DFT results

SrIr2GaGe (P4/nmm) by r²SCAN → calculated electronic band gap 0.00 eV
ZrHf2Ca3P6 (C2/m, no. 12) by r²SCAN → calculated electronic band gap 0.00 eV
Sn4TiMg (I4/mcm, no. 140) by r²SCAN → calculated electronic band gap 0.00 eV
BaCm2F8 (C2/m, no. 12) by HSE → calculated electronic band gap 7.16 eV
U2PaRb2Se6 (C2/m, no. 12) by r²SCAN+rVV10 → calculated electronic band gap 0.40 eV
Ru2YGdSi4 (Pm, no. 6) by r²SCAN → calculated electronic band gap 0.00 eV
Tm2H2BrCl3 (P3m1, no. 156) by HSE (remark: 4f levels left out) → calculated electronic band gap 5.19 eV
AuNiFe2 (P4/mmm, no. 123) by r²SCAN → calculated electronic band gap 0.00 eV
GaPd2Ba5 (I4/mcm, no. 140) by r²SCAN → calculated electronic band gap 0.00 eV
YDySm2N4 (P2/m, no. 10) by HSE (remark: 4f levels left out) → calculated electronic band gap 0.78 eV
CoTa2O6 (P321) by HSE → calculated electronic band gap 3.89 eV; vs experiment: CoTa2O6 (P42/mnm): optical gap 3.22 eV (taking the gap as direct, at an unstated temperature, by diffuse reflectance, on a powder)
HfCa2K3O6 (C2/m, no. 12) by r²SCAN → calculated electronic band gap 0.00 eV
VLiNa2F6 (P21/c, no. 14) by r²SCAN+U → calculated electronic band gap 1.83 eV
Ba3CaRu2O9 (P-3m1) by r²SCAN → calculated electronic band gap 1.25 eV
GaRaAtO6 (P312, no. 149) by HSE → calculated electronic band gap 2.58 eV
C8H18Cl2Cu2S2 (P21/c) by r²SCAN+rVV10 → calculated electronic band gap 3.43 eV
Ni3MnGe2 (P63/mmc, no. 194) by r²SCAN → calculated electronic band gap 0.00 eV
C18H12 (P21/c, no. 14) by HSE → calculated electronic band gap 2.15 eV
CoIrPd (Pmmn) by HSE → calculated electronic band gap 0.00 eV
RbKSn2Sb2 (P3m1) by HSE → calculated electronic band gap 0.72 eV
V3O4F2 (P-1, no. 2) by HSE → calculated electronic band gap 1.76 eV
ThMnI6 (P-31m, no. 162) by HSE → calculated electronic band gap 2.96 eV
CoSrLiF6 (P21/c, no. 14) by HSE → calculated electronic band gap 4.32 eV
Ac2PmK3S6 (C2/m, no. 12) by HSE (remark: 4f levels left out) → calculated electronic band gap 3.52 eV